{"formula": "MgHfNb₂", "sg": "Pmm2", "case": "at a pressure of 8 GPa", "xc": "DFT-LDA", "average DOS within approximately ±0.2 eV of the Fermi level [states/eV per atom]": 1.063}
{"formula": "V₂O₅ (vanadium(V) oxide)", "sg": "P1̄", "xc": "PBE+D3(BJ)", "lattice parameter a [angstrom]": 4.321, "cell length b [angstrom]": 6.579, "cell parameter along the c axis [angstrom]": 6.693, "ρ_calc [g/cm3]": 3.282, "mean NN distance [angstrom]": 1.680, "min. O–1NN distance [angstrom]": 1.597, "measured": "V2O5 (shcherbinaite, Pmmn): density 3.36 g/cm³ (synthetic)"}
{"formula": "AlBN₂", "sg": "Amm2", "xc": "DFT-LDA", "effective mass of electrons [m₀]": 0.46}
{"formula": "HfTaSi", "sg": "Amm2", "case": "+3% uniaxial deformation along [010]", "xc": "WC", "average DOS within approximately ±0.2 eV of the Fermi level [states/eV per atom]": 0.734}
{"formula": "TaGe", "sg": "F-43m", "xc": "DFT (PBEsol)", "average DOS within approximately ±0.2 eV of the Fermi level [states/eV per atom]": 0.821, "mean Fermi speed [10⁵ m/s]": 3.802}
{"formula": "Be₃InPBi₂", "sg": "P6̄m2", "xc": "PET-MAD-S 1.6 (machine-learned potential)", "heat of formation [eV per atom]": 0.17}
{"formula": "Sn₂Ge₃SiN₈", "sg": "Pm", "xc": "PET-MAD-S 1.6 (machine-learned potential)", "B0 [GPa]": 143}
{"formula": "MoAl5", "sg": "R-3c", "xc": "EAM (force field)", "remark": "doubtful: it relaxed to a cell whose proportions differ from the given one's by over 8%", "V/N [A^3/atom]": 17.0, "measured": "volume 15.47 Å³/atom (diffraction)"}
{"formula": "NdRuO3", "sg": "Pm-3m", "xc": "DFT (PBE)", "ρ_calc [g/cm3]": 7.857, "mean NN distance [angstrom]": 2.143, "lattice parameter a [angstrom]": 3.958, "average distance from the Ru site to its 6 nearest neighbors [angstrom]": 1.979}
{"formula": "SnBi", "sg": "P6₃/mmc", "xc": "DFT (PBE)", "average DOS within approximately ±0.2 eV of the Fermi level [states/eV per atom]": 0.536}
{"formula": "MnZnS₂", "sg": "Cm", "case": "(001) in-plane biaxial strain of +1.5%", "xc": "DFT (PBEsol)", "longest Mn–X distance (X = first-shell neighbor) [angstrom]": 2.375, "strain perpendicular to the (001) plane [%]": -1.248}
{"formula": "B2 NiAl", "sg": "Pm-3m", "case": "-2% uniaxial strain along [110]", "xc": "PET-OMat-S (machine-learned potential)", "V/N [A^3/atom]": 11.9, "measured": "unstrained NiAl (Pm-3m): volume 11.96 Å³/atom (diffraction)"}
{"formula": "Y₂InGaO₆", "sg": "P6̄m2", "case": "at a pressure of 3 GPa", "xc": "DFT (PBE)", "lattice parameter a [angstrom]": 3.607, "cell parameter along the c axis [angstrom]": 11.89, "ρ_calc [g/cm3]": 5.683, "mean NN distance [angstrom]": 2.070, "min. O–1NN distance [angstrom]": 1.870, "longest O–X distance (X = first-shell neighbor) [angstrom]": 2.307}
{"formula": "bismuth-V", "xc": "DFT (PBE)", "V/N [A^3/atom]": 31.5, "measured": "Bi (R-3m): volume 35.39 Å³/atom (diffraction)"}
{"formula": "GaAlO₃", "sg": "R3", "case": "keeping the InAlO₃ lattice", "xc": "PBE0@PBE", "calculated minimum direct band gap [eV]": 4.885, "measured": "GaAlO3 (alloy, R-3c): band gap 6.45 eV (film, XPS energy-loss onset)"}
{"formula": "BaSrHfTiO₆", "sg": "Pmm2", "xc": "TPSS", "V/N [A^3/atom]": 13.5}